According to r2SCAN+rVV10, Pb2BiSbO6 (R3, rhombohedral) has a net moment of 0.00 μB per atom.

At the DFT (r2SCAN) level, Lu5Ge3 (P63/mcm, hexagonal) shows an energy of formation of -0.87 eV per atom. Experiment gives Lu5Ge3 (P63/mcm) a formation enthalpy of -744.8 kJ/mol (298.15 K).

According to r2SCAN+U, Mg2MnCrO6 (R3) has a volume of 9.5 Å³ per atom.

According to r2SCAN+rVV10, RbPaSe3 (P63/mmc, hexagonal) has a net moment of 0.00 μB per atom.

At the DFT (r2SCAN) level, tetragonal Mn3Ga shows a volume of 13.3 Å³ per atom.

According to DFT (r2SCAN), Gd3Pt4Si4 (Immm, orthorhombic) has a density of 10.92 g/cm³, an energy above competing phases of 9 meV/atom, a cohesive energy of 6.04 eV/atom and a states at Fermi level of 0.56 per eV per atom.

At the DFT (r2SCAN) level, LaRh5Si3 (Cmcm, orthorhombic) shows a theoretical band gap of 0.00 eV.

At the DFT (r2SCAN) level, BaCo4S4 (Cmmm, orthorhombic) (remark: the magnetic order is undecided) shows a net moment of 0.00 μB per atom.

At the DFT (PBE) level, Ta2Ni2Os (P4/mmm, tetragonal) shows a volume of 14.4 Å³ per atom.

At the DFT (PBE) level, Mg2NbN3 (C2/c, monoclinic) shows a volume of 10.5 Å³ per atom.

At the r2SCAN+U level, double perovskite Ca2CrTaO6 shows a largest altermagnetic splitting of 0.05 eV, a mean altermagnetic splitting of 0.012 eV and a lead of the best altermagnetic order over the best other of 0.7 meV per magnetic atom.

At the DFT (r2SCAN) level, Fe3AlO6 (R3) shows a density of 5.01 g/cm³, an energy above competing phases of 37 meV/atom and a cohesive energy of 5.52 eV/atom.

At the r2SCAN+rVV10 level, MnRh2S4 (Fd-3m, cubic) shows a density of 5.21 g/cm³ and a cohesive energy of 4.69 eV/atom.

According to hybrid DFT (HSE06), RhTeI (C2/m, monoclinic) has a theoretical least direct gap of 1.31 eV.

At the DFT (r2SCAN) level, As2O5 (C2/c) shows a density of 4.75 g/cm³, an energy above competing phases of 31 meV/atom and a cohesive energy of 4.03 eV/atom. When As2O5 (P212121) is measured, the cohesive energy is 4.0329 eV per atom (0 K). When As2O5 (amorphous) is measured, the density is 4.32 g/cm³ (298 K).

According to r2SCAN+rVV10, RbCrCl3 (Pm-3m) has an energy of formation of -1.85 eV per atom.

According to PBEsol+DMFT at 600 K, K6VAsTe3 (P63mc, hexagonal) (double counting: following, kelvin: 600) has a magnetic ions' share of the states at the poorer edge of the gap by DMFT, taken as 0 if there is no gap or a wide band sets it of 52 %.

According to DFT (PBE), V3B2S2 (P-3m1, trigonal) has an energy of formation of -0.82 eV per atom.

According to DFT (r2SCAN), InNbO3 (I-42d, tetragonal) has a density of 5.64 g/cm³, a cohesive energy of 5.76 eV/atom and a states at Fermi level of 0.026 per eV per atom.

At the PBEsol+U+V (U and V by linear response) level, VMo3O6 (R3, rhombohedral) (element: Mo) shows a largest moment of an atom by PBEsol+U+V of 1.70 μB.

At the DFT (r2SCAN) level, BiPO4 (P21/m, monoclinic) shows a bulk modulus of 61 GPa. Experiment gives BiPO4 (monazite-type monoclinic (phase II), P21/c) a bulk modulus of 101 GPa (300 K, high-pressure powder XRD).

According to DFT (r2SCAN), FeSbO4 (I41md) has a density of 6.06 g/cm³, an energy above competing phases of -78 meV/atom and a cohesive energy of 4.70 eV/atom. Experimentally, FeSbO4 (rutile, P42/mnm) has a density of 6 g/cm³ (powder).

At the PET-MAD, harmonic (on a structure that the potential relaxed and DFT didn't) level, MgRh3B (Pm-3m, cubic) shows a lowest optical phonon at Γ (negative if imaginary) by a learned potential of 108 cm⁻¹, a highest phonon at Γ without the LO shift by a learned potential of 574 cm⁻¹, a lowest phonon among the waves that double the cell (negative if imaginary) by a learned potential of 57 cm⁻¹, a most imaginary phonon (negative, or 0 if there is none) by a learned potential of 0 cm⁻¹, a top of the phonon spectrum by a learned potential of 668 cm⁻¹ and a mean phonon frequency by a learned potential of 240 cm⁻¹.

At the DFT (PBE) level, LaRh (Fm-3m, cubic) shows an energy of formation of -0.59 eV per atom. Measurements on LaRh (Cmcm) find a formation enthalpy of -113 kJ/mol (298 K, high temperature calorimetry).